{"formula": "Mn2FeAl", "sg": "P4/mmm", "xc": "HISS", "remark": "doubtful: it relaxed to a cell whose proportions differ from the given one's by over 8%", "net magnetic moment [μB/atom]": 2.75}
{"formula": "FeCo4", "sg": "#166", "xc": "HSE06", "computed band gap [eV]": 0.00}
{"formula": "L10 IrMn", "sg": "P4/mmm", "case": "+1.8% shear strain between [110] and [001]", "xc": "LDA", "computed band gap [eV]": 0.00}
{"formula": "LaYZn2In2", "sg": "#164", "xc": "WC", "density of states within about 0.2 eV of the Fermi level [states/eV per atom]": 0.618}
{"formula": "TiAl3-type Pd3In", "sg": "#139", "case": "2.5 GPa", "xc": "PBEsol", "lowest optical phonon at the zone centre (negative if imaginary) [cm⁻¹]": 143.2}
{"formula": "Ti3Si", "sg": "#223", "xc": "PET-OMat-S (machine-learned potential)", "formation energy [eV/atom]": -0.45}
{"formula": "ordered Nb0.5Ta1.5Si", "sg": "#42", "xc": "HSE06", "formation energy [eV/atom]": -0.68}
{"formula": "SrCuAgGeS3Se", "sg": "#1", "xc": "PBEsol", "formation energy [eV/atom]": -0.75}
{"formula": "SiC", "sg": "Imm2", "case": "at 2 GPa", "xc": "PBEsol", "lowest optical phonon at the zone centre (negative if imaginary) [cm⁻¹]": 302.1}
{"formula": "cubic perovskite BaFeO3", "case": "1.5 GPa", "xc": "HSE06", "volume [Å³/atom]": 12.1, "experiment": "BaFeO3 (R3m) at ambient pressure: volume = 13.08 Å³/atom (293 K, diffraction)"}
{"formula": "Ti6PdPb", "sg": "Pm-3", "xc": "mBEEF", "formation energy [eV/atom]": -0.29}
{"formula": "YNiGe2", "sg": "#166", "xc": "PET-OMat-S (machine-learned potential)", "shear modulus (Hill average) [GPa]": 47.21, "Young's modulus (Hill average) [GPa]": 122.1, "elastic constant C11 [GPa]": 187.9, "elastic constant C12 [GPa]": 69.14, "elastic constant C13 [GPa]": 67.27, "elastic constant C33 [GPa]": 120.9}
{"formula": "ScBiO4", "sg": "#15", "xc": "PBEsol", "bulk modulus [GPa]": 131}
{"formula": "SnSb2Te4", "sg": "#166", "case": "(0001) in-plane biaxial strain of -2.4%", "xc": "LDA", "energy relative to the unstrained cell [meV/atom]": 8.687, "mean in-plane stress, positive in tension [GPa]": -1.834}
{"formula": "CrC", "sg": "Fm-3m", "case": "-0.8% biaxial strain in the (110) plane", "xc": "PBEsol", "net magnetic moment [μB/atom]": 0.33}
{"formula": "BaScSiF", "sg": "#129", "case": "(100) in-plane biaxial strain of +0.75%", "xc": "MACE-MPA-0 (machine-learned potential)", "lowest optical phonon at the zone centre (negative if imaginary) [cm⁻¹]": 58.33}
{"formula": "Rb2Na2SeTe", "sg": "#99", "xc": "HSE06", "computed smallest direct gap [eV]": 2.722}
{"formula": "tellurium dioxide (TeO2)", "sg": "#135", "xc": "r2SCAN+D4", "computed band gap [eV]": 3.93, "experiment": "TeO2 (amorphous): optical gap = 3.44 eV"}
{"formula": "BaMgLa2O5", "sg": "#71", "xc": "MACE-MPA-0 (machine-learned potential)", "formation energy [eV/atom]": -3.20}
{"formula": "CdGa4P4Se", "sg": "R3m", "case": "+5.4% shear strain between [1-100] and [11-20]", "xc": "HISS+SOC", "computed band gap [eV]": 2.10}
{"formula": "InAl3As4", "sg": "Pmm2", "xc": "PBEsol+D3(BJ)", "remark": "without LO-TO splitting", "highest zone-center phonon frequency [cm-1]": 385}
{"formula": "TiRu3B", "sg": "Pm-3m", "xc": "SevenNet-0 (machine-learned potential)", "volume [Å³/atom]": 13.5}
{"formula": "NiRu3Co4", "sg": "#21", "xc": "LDA", "net magnetic moment [μB/atom]": 0.44}
{"formula": "ilmenite-type zinc metagermanate", "case": "(0001) in-plane biaxial strain of +1.2%", "xc": "r2SCAN", "remark": "without LO-TO splitting", "highest zone-center phonon frequency [cm-1]": 694}
{"formula": "Sn3CdSSe3", "sg": "R3m", "xc": "PBEsol", "lattice constant a [Å]": 4.131, "lattice constant c [Å]": 40.07, "density [g/cm³]": 6.203, "mean distance to the nearest neighbour [Å]": 2.883}
{"formula": "PbGe3", "sg": "#166", "xc": "LDA", "density of states within about 0.2 eV of the Fermi level [states/eV per atom]": 0.088, "shear modulus (Hill average) [GPa]": 34.35, "Young's modulus (Hill average) [GPa]": 85.67, "elastic constant C11 [GPa]": 106.4, "elastic constant C12 [GPa]": 33.70, "elastic constant C13 [GPa]": 28.66}
{"formula": "W3Si4", "sg": "#139", "case": "shear strain of +1.12% between the [110] and [001] directions", "xc": "HSE06", "computed band gap [eV]": 0.00}
{"formula": "Ta5Cr", "sg": "#12", "case": "[001] axis strained uniaxially by +1%", "xc": "r2SCAN", "longest distance from Ta to its first shell of neighbours [Å]": 3.481, "mean transverse strain [%]": -0.337}
{"formula": "Zr2NbMo3", "sg": "#166", "xc": "r2SCAN", "phonon-limited resistivity at 300 K [μΩ cm]": 16.4}
{"formula": "Zr6CuSn", "sg": "#200", "xc": "r2SCAN", "formation energy [eV/atom]": -0.20}
{"formula": "HfIr", "sg": "P4/mmm", "xc": "vdW-DF3-opt1", "lowest optical phonon at the zone centre (negative if imaginary) [cm⁻¹]": 125.0}
{"formula": "Sn5SSe4", "sg": "C2/m", "xc": "PET-MAD-S 1.6 (machine-learned potential)", "volume [Å³/atom]": 26.9}